| compound | symmetry | system | theory | average volume per atom [Å³/atom] | observed |
|---|---|---|---|---|---|
| A15 V3Ir | - | - | DFT-PBE | 14 | volume 13.70 Å³/atom (diffraction) |
| hcp elemental lithium | P63/mmc | - | DFT-r2SCAN | 21 | volume 21.34 Å³/atom (78 K, diffraction) |
| Ta3Sb | Pm-3n | - | DFT (LDA) | 17 | volume 18.24 Å³/atom (diffraction) |
| rock-salt NaBr | Fm-3m | at 6 GPa | DFT-PBEsol | 22 | NaBr (Fm-3m) at ambient pressure: volume 26.64 Å³/atom (diffraction) |
| Cu2HgI4 (copper tetraiodomercurate) | P-42m | - | GFN1-xTB (tight binding) | 34 | volume 32.40 Å³/atom (diffraction) |
| zinc-blende boron monoarsenide | - | ε_biax = -1.5% in the (001) plane | PET-OMat-S (machine-learned potential) | 14 | unstrained BAs (F-43m): volume 13.63 Å³/atom (diffraction) |
| cubic zinc monosulfide | - | ε_biax = +1.5% in the (001) plane | TPSS | 20 | unstrained ZnS (F-43m): volume 19.78 Å³/atom (diffraction) |
| SnCdSe2 | R-3m | - | revPBE | 27 | - |
| CsCl-type RhIn | Pm-3m | - | optB88-vdW | 17 | volume 16.32 Å³/atom (diffraction) |
| Sr (strontium) | Fm-3m | - | DFT-PBEsol | 52 | volume 56.32 Å³/atom (diffraction) |
| rutile germanium(IV) oxide | - | Pnnm before geometry optimization | rigid-ion Morse (force field) | 9 | volume 9.26 Å³/atom (diffraction) |
| AlN (aluminium nitride) | - | ε_biax = +1% in the (0001) plane | r²SCAN+rVV10 | 11 | unstrained AlN (P63mc): volume 10.43 Å³/atom (diffraction) |
| γ-TiAl | P4/mmm | - | EAM (force field) | 17 | - |
| BaAlSiH | P3m1 | - | DFT-PBEsol | 20 | - |
| tiemannite (mercury(II) selenide) | - | pressurized to 4 GPa | DFT-PBEsol | 27 | HgSe (F-43m) at ambient pressure: volume 28.07 Å³/atom (diffraction) |
| HfNbC2 | P4/mmm | - | DFT (LDA) | 11 | - |